First-principles data

NH4GeI3 (R3m) by rev-vdW-DF2 => calculated band gap 0.8 eV
La₆Ge₂I₅Br₂ (C2/m) by r2SCAN+rVV10, from the Fermi surface => mean plasma frequency 1.62 eV
LiInP₂Se₆ (P3̄1c) by r2SCAN+rVV10 => energy of formation -0.5 eV/atom
fergusonite lutetium niobate (C2/c) by r2SCAN+rVV10 => energy of formation -3.5 eV/atom
ErGeNbO₆ (P312) by PET-OMat, Reuss's bound at 300 K, on a structure that the potential relaxed and DFT didn't => Reuss bulk modulus at 300 K by a learned potential 144.7 GPa
Li2NiGe (F-43m), wavelength: 633, thickness: 10 by PBEsol => least plasma energy over polarisations 6.79 eV, reflectance at 633 nm 66 %, plasmonic quality −ε1/ε2 at 633 nm 1.05, lightness L* 79, redness a* 5, yellowness b* 20
PbHgSiS₄ (I4̄) by HSE06 => energy of formation -0.5 eV/atom
Zn3SiO5 (C2) by r2SCAN => net moment 0.0 μB/atom
K5LiO2S (P4/mmm) by full matrix elements in PBEsol, on HSE06's bands => hole mobility from full matrix elements 1 cm²/(V s)
KW₂O₆ (Fm3̄m) by PBEsol => volume 13 Å³/atom
lithium iodide (LiI) (Fm3̄m), temperature: 300 by self-consistent phonons (a learned potential corrected by r2SCAN+rVV10, on DFT's structure as the potential relaxed it when warm) => lowest static frequency in the superlattice at 300 K by SCPH in a potential corrected to r2SCAN 26 cm⁻¹, static frequency of the softest mode that doubles the cell at 300 K by SCPH in a potential corrected to r2SCAN 44 cm⁻¹, static frequency of the lowest optical mode at Γ at 300 K by SCPH in a potential corrected to r2SCAN 137 cm⁻¹, static frequency of the lowest optical mode at Γ, if it's polar, at 300 K by SCPH in a potential corrected to r2SCAN 137 cm⁻¹, anharmonicity σ at 300 K by SCPH as relaxed by a learned potential corrected to r2SCAN+rVV10 0.45, vibrational free energy at 300 K by SCPH in a potential corrected to r2SCAN -48.5 meV per atom
BiCl3 (P63/m) by r2SCAN+rVV10 => volume 25 Å³/atom; vs lab value: BiCl3 (Pna21): volume = 27.58 Å³/atom (diffraction)
Zr5Sn3B (P63/mcm) by r2SCAN => energy of formation -0.7 eV/atom
Pt₃CdIn₅ (P3m1) by r2SCAN => width of the hyperbolic range of photon energy 0.00 eV, chroma C* 31, lightness L* 87, redness a* 1, yellowness b* 31, least plasma energy over polarisations 6.65 eV
YMgNiAl₃ (Cmcm) by r2SCAN => calculated band gap 0.0 eV
Ti2CuH2 (I4/mmm) by r2SCAN => density 5.33 g/cm³, energy above competing phases 55 meV/atom, states at Fermi level 0.62 per eV per atom
Na3NbSbO2(PO4)3 (Cc) by BEEF-vdW => density 3.45 g/cm³
BaPtP (P6̄m2) by r2SCAN => share of sunlight that a flat surface absorbs 48 %, plasmonic quality −ε1/ε2 at 800 nm 0.43, reflectance at 800 nm 59 %, transmittance of daylight through a film 10 nm thick 56 %, contrast of the reflectance between polarisations at 800 nm 37 points, ratio of the second-greatest to the greatest of the three principal plasma energies 1
YRu₂SiC (Cmcm), wavelength: 633, thickness: 10 by PBEsol, from the optical spectrum => plasma energy of the free electrons 3.40 eV
KNaSn₂Br₆ (R3) by r2SCAN => density 3.50 g/cm³, cohesive energy 2.89 eV/atom
Hg₂InNbF₆ (R3) by r2SCAN => volume 20 Å³/atom
Heusler ScCu2In (Fm-3m) by r2SCAN => density 7.40 g/cm³, energy above competing phases 9 meV/atom, cohesive energy 3.91 eV/atom, states at Fermi level 0.36 per eV per atom
KOsO₃N (Cc) by r2SCAN => net moment 0.0 μB/atom
RbLiMo₃O₁₀ (Pmma) by r2SCAN => volume 14 Å³/atom; vs lab value: RbLiMo3O10 (Pnma): volume = 14.59 Å³/atom (296 K, diffraction)